Computed values

FeCoPtNi [Pmmm, #47] by PW91 => net magnetization 1.40 μ_B/atom; vs expt.: FeCoPtNi (alloy, Fm-3m): saturation moment per atom 1.452 μB (50 K, isothermal magnetization)
Ti5HfCN5 [Cm, #8], +0.5% uniaxial strain along [100] by PET-MAD-S 1.6 (machine-learned potential) => total energy per atom referenced to zero strain 0.347 meV atom⁻¹, σ_uniaxial (tensile > 0) 2.178 GPa
lead scandium niobate [Amm2, #38], +1.5% uniaxial strain along [100] by DFT-PBEsol => V/N 13.8 Å3/atom
WSeTe, freestanding sheet, +4.8% biaxial strain in its plane by DFT (LDA) (remark: doubtful) => EA 4.69 eV
wurtzite GaN [P63mc], +1.2% biaxial strain in the (0001) plane by DFT-r2SCAN => V/N 11.6 Å3/atom; vs expt.: unstrained GaN (P63mc): volume 11.52 Å³/atom (diffraction)
HfSiC2 [P3m1] by DFT-r2SCAN => directional harmonic mean hole mass ⟨1/m_h*⟩⁻¹ 1.062 mₑ
LiPdGa6 [P4/mmm, #123] by DFT-PBE (remark: doubtful) => density of states within about 0.2 eV of the Fermi energy 0.304 states/eV per atom
Na2La2Zr3O10 [I4/mmm, #139], on the lattice of Na2La2Ti3O10 by DFT-PBEsol => effective mass of electrons 0.54 mₑ
nickel diphosphide [Pnnm, #58] by revPBE => theoretical band gap E_g 0.00 eV; vs expt.: NiP2 (monoclinic, C2/c): band gap 0.5 eV (polycrystal, thermal gap, extrapolated to 0 K, resistivity versus temperature)
K2TaNbO6 [P4/mmm, #123], +4.5% shear strain between [110] and [001] by DFT-PBEsol (remark: doubtful) => directional harmonic mean hole mass ⟨1/m_h*⟩⁻¹ 1.478 mₑ
ordered Ge0.125Si0.875C [Pm, #6], on the lattice of SnSi7C8 by DFT-r2SCAN => lowest optical-branch frequency at the BZ center (negative for an imaginary mode) 166.6 cm^-1, mean clamped-ion dielectric constant 6.876, directionally averaged long-wavelength refractive index 2.622
TaTi3Se8 [P-3m1, #164] by GFN1-xTB (tight binding) (remark: doubtful: it relaxed to a cell whose proportions differ from the given one's by over 8%) => density of states within about 0.4 eV of the Fermi energy 0.888 states/eV per atom
ilmenite-type magnesium metasilicate by PBE+D3(BJ) => E_f -2.84 eV atom⁻¹; vs expt.: formation enthalpy -1509 kJ/mol (akimotoite, 298 K)
cadmium selenite [Pnma, #62], on the lattice of CdSnO3 by LAK => theoretical band gap E_g 0.00 eV
LaNbO3 [Pm-3m, #221] by vdW-DF-cx (remark: without LO-TO splitting) => highest Γ-point phonon frequency 674 cm^-1
PbHfO3 [P4mm] by DFT-r2SCAN (remark: doubtful: it includes the strain energy of another functional's geometry) => total energy with respect to the Pm-3m structure -30.99 meV atom⁻¹
Cd3S2Se [P3m1, #156], -1% biaxial strain in the (10-10) plane by PET-OMAD-S (machine-learned potential) => V/N 25.6 Å3/atom
Zn6As3P [R-3m] by PET-MAD-S 1.6 (machine-learned potential) => lowest optical-branch frequency at the BZ center (negative for an imaginary mode) -47.43 cm^-1
CuZr [Pm-3m], -1% uniaxial strain along [110] by DFT-PBE => theoretical band gap E_g 0.00 eV
AlB3N4 [Imm2] by r²SCAN+D3(BJ) => longest center-to-vertex distance in the N coordination polyhedron 1.564 Å
ordered Ni3Ga0.5Al0.5 [P4/mmm, #123], +2% biaxial strain in the (001) plane by DFT-PBEsol => density of states within about 0.2 eV of the Fermi energy 0.942 states/eV per atom, spin polarisation near the Fermi level -40.09 %, largest local spin magnetic moment μ_spin 0.257 μ_B, total energy per atom referenced to zero strain 5.223 meV atom⁻¹, mean in-plane normal stress in the tension-positive convention 3.634 GPa
AsMn2SbO6 [R3m, #160], -3% biaxial strain in the (0001) plane by DFT-PBEsol => theoretical band gap E_g 0.00 eV
ordered Sn0.5Ge0.5O2 [Cmmm, #65], +1.5% uniaxial strain along [010] by PET-MAD-S 1.6 (machine-learned potential) (remark: without LO-TO splitting) => highest Γ-point phonon frequency 787 cm^-1
alpha-lead(II) fluoride [Pnma, #62], +2.4% biaxial strain in the (001) plane by vdW-DF-cx => effective mass of electrons 0.87 mₑ
SrAg2Hg [Cmcm, #63] by BLYP => density of states within about 0.2 eV of the Fermi energy 0.390 states/eV per atom
ordered Sc0.8In0.2N [C2/m, #12], -0.5% uniaxial strain along [010] by DFT-PBEsol => V/N 11.4 Å3/atom
SrSc2TiO6 [R32, #155] by LAK => effective mass of electrons 1.21 mₑ
Hf3N4 [Fd-3m] by SCAN => V/N 12.9 Å3/atom; vs expt.: Hf3N4 (I-43d): volume 10.75 Å³/atom (diffraction)
SnFe3Mn4O12 [Im-3, #204] by PBE+U => E_f -1.67 eV atom⁻¹
TiAg [P4/nmm, #129], on the lattice of TiCu by DFT (LDA) => density of states within about 0.2 eV of the Fermi energy 0.440 states/eV per atom, average Fermi velocity 5.118 10⁵ m/s
TaSbO5 [P2/m, #10] by PBE+U => effective mass of electrons 0.42 mₑ
In2CO [R-3m, #166], -0.8% uniaxial strain along [0001] by DFT-PBE => lattice parameter along the a axis 3.434 Å, length of lattice vector c 16.40 Å, ρ_calc 7.666 g cm⁻³, average nearest-neighbor distance 2.379 Å, shortest center-to-vertex distance in the O coordination polyhedron 2.471 Å, longest center-to-vertex distance in the O coordination polyhedron 2.471 Å